Computed values

rev-vdW-DF2 predicts that laitakarite (Bi4Se3) (R-3m, No. 166) has a V/N of 30.7 Å³ per atom. When Bi4Se3 (R-3m) is measured, the volume is 30.08 Å³/atom (diffraction).